DFT results

formula  symmetry  case  theory  result  experimental value
ThRhAl  P31m, No. 157  Co_Rh defect (next to 6 Al and 3 Th), 1/9 substitution  r²SCAN  electronic density of states near the Fermi level (within about 0.4 eV) 0.613 states/eV per atom  -
ordered Ge1.5Si1.5C  P3m1, No. 156  Va_C^0 defect (next to 1 Ge and 3 Si), 32 atoms per supercell, pure elements as reference  PET-OMat-S (machine-learned potential)  defect formation enthalpy ΔHf -1.90 eV  -
ordered Si0.5Ge0.375Sn0.125  P3m1, No. 156  Va_Si^0 defect (next to 4 Si), 32 atoms per supercell, pure elements as reference  PET-MAD-S 1.6 (machine-learned potential)  defect formation enthalpy ΔHf 3.05 eV  -
KCo2In9  P6/mmm, No. 191  -  GGA-PBEsol  lattice parameter a 8.712 angstrom; unit cell dimension c 4.190 angstrom  a = 8.791, c = 4.236 Å (293 K, diffraction)